Calculated properties

## tetragonal Cr3WSb8 in #89
PBEsol results
average DOS within approximately ±0.4 eV of the Fermi level: 0.633 states/eV per atom
spin polarisation near the Fermi level: 23.35 %
isotropic shear modulus μ (Hill approximation): 43.40 GPa
Hill-averaged Young's modulus: 112.9 GPa
frequency of the highest optical mode at Γ in the computed cell: 230.3 1/cm
largest single-site spin moment (m_max): 2.894 μ_B

## cubic Au3NbTe4 in #215
LDA results
remark: doubtful: it includes the strain energy of another functional's geometry
formation energy from the elements: -0.14 eV/atom

## HfIrCu in Cmcm
PBEsol results
lowest zone-center optical phonon frequency (negative if imaginary): 85.21 1/cm

## cubic copper nitride, +2.4% biaxial strain parallel to (110)
MACE-MPA-0 (machine-learned potential) results
lowest zone-center optical phonon frequency (negative if imaginary): 83.35 1/cm

## Ga3BP4 in P-4m2, +0.75% biaxial strain in the (001) plane
r2SCAN results
volume per atom: 18.1 Å³ per atom

## monoclinic TaAu5 in #12
MACE-MPA-0 (machine-learned potential) results
remark: doubtful: it relaxed to a cell whose proportions differ from the given one's by over 8%; without LO-TO splitting
top zone-centre optical mode: 144 1/cm

## tetragonal ordered Hg0.5Zn0.5Te in #122, at 1.5 GPa
r2SCAN results
remark: without LO-TO splitting
top zone-centre optical mode: 189 1/cm

## V3Mo2Rh in P4/mmm
r2SCAN results
theoretical density: 8.795 g/cm³
mean nearest-neighbor separation: 2.614 angstrom
cell parameter a: 3.045 angstrom
c: 9.114 angstrom
mean bond length between the V site and its 14 nearest neighbours: 2.810 angstrom

## tetragonal Cr2CoAl3 in #123
MACE-MPA-0 (machine-learned potential) results
remark: not the ground state
volume per atom: 13.1 Å³ per atom

## tetragonal LaZn4Si3 in #123
r2SCAN results
theoretical density: 5.625 g/cm³
mean nearest-neighbor separation: 2.574 angstrom
cell parameter a: 4.379 angstrom
c: 7.463 angstrom
mean bond length between the La site and its 16 nearest neighbours: 3.289 angstrom

## NiAs-type aluminum arsenide, uniaxially strained by +2% along [0001]
WC results
average DOS within approximately ±0.2 eV of the Fermi level: 0.226 states/eV per atom
average Fermi velocity: 6.193 10⁵ m/s

## trigonal Zn2Al2Se3Te2 in #164
SCAN results
direction-averaged hole mass m_h (harmonic mean): 0.631 m_e

## LaAu2Si2 in I4/mmm
vdW-DF2 results
remark: without LO-TO splitting
top zone-centre optical mode: 387 1/cm

## tetragonal BeAg2TiSe4 in #121
r2SCAN results
formation energy from the elements: -0.66 eV/atom

## tetragonal FeRh3Al2 in #123, uniaxially strained by +3% along [100]
r2SCAN results
volume per atom: 13.4 Å³ per atom

## NaCl-type chromium monocarbide, -0.8% biaxial strain parallel to (110)
HSE06 results
net magnetic moment μ: 0.99 μB per atom

## CsSrCO3F in P-6m2, +1.5% biaxial strain in the (11-20) plane
SevenNet-0 (machine-learned potential) results
strain energy: 1.953 meV/atom
direction-averaged in-plane stress σ_ip (positive for tension): 1.097 GPa

## orthorhombic NiAgC4N4 in #63
HSE06+D3(BJ) results
net magnetic moment μ: 0.10 μB per atom

## γ-CuTi-type AgTi
PBEsol results
remark: doubtful
average Fermi velocity: 2.417 10⁵ m/s

## tetragonal MgHgGe2As4 in #82, uniaxially strained by -2.4% along [001]
r2SCAN results
cell parameter a: 6.014 angstrom
c: 10.97 angstrom
theoretical density: 5.608 g/cm³
mean nearest-neighbor separation: 2.484 angstrom
shortest As nearest-neighbour distance: 2.435 angstrom
first-shell As bond distance (max.): 2.657 angstrom

## orthorhombic ordered InAs0.4Sb0.6 in #44, -1.5% biaxial strain parallel to (001)
LDA results
strain energy: 3.087 meV/atom
direction-averaged in-plane stress σ_ip (positive for tension): -1.077 GPa

## tetragonal Pb2ClF5 in #107
vdW-DF results
remark: doubtful: it relaxed to a cell whose proportions differ from the given one's by over 8%
volume per atom: 26.2 Å³ per atom

## hexagonal Al4SiC4 in #186, uniaxially strained by +2.25% along [11-20]
r2SCAN+D3(BJ)-ATM results
strain energy: 5.776 meV/atom
stress along the uniaxial loading direction (positive for tension): 7.295 GPa

## rhombohedral VSn2S3Se3 in #146
rev-vdW-DF2 results
lowest zone-center optical phonon frequency (negative if imaginary): 48.04 1/cm

## tetragonal TiMoGe in #139
r2SCAN results
c-axis resistivity scaling figure of merit (ρ_0λ): 12.49 10⁻¹⁶ Ω m²

## hexagonal Ga3PAs2 in #186
LAK results
theoretical lowest direct bandgap: 1.548 eV

## trigonal BaTiAs2O8 in #147
PBEsol results
bulk modulus: 42 GPa

## hexagonal ZrIrGe in #187
HSE06 results
theoretical VBM–CBM gap: 0.00 eV
measured: ZrIrGe (Pnma): band gap = 0 eV (a metal, no gap)

## trigonal HfSnSe3Te in #156
rVV10 results
remark: without LO-TO splitting
top zone-centre optical mode: 232 1/cm

## Ba2Al3GaSe8 in Pm
PBEsol results
ε_∞ (isotropic average): 5.680
orientationally averaged refractive index in the long-wavelength limit: 2.383

## trigonal SrPtSO6 in #149
PBEsol results
theoretical VBM–CBM gap: 2.32 eV

## rock-salt CaO in Fm-3m
r2SCAN+D3(BJ) results
static dielectric constant: 13.5
measured: static permittivity = 11.8 (283 K, at 2 MHz)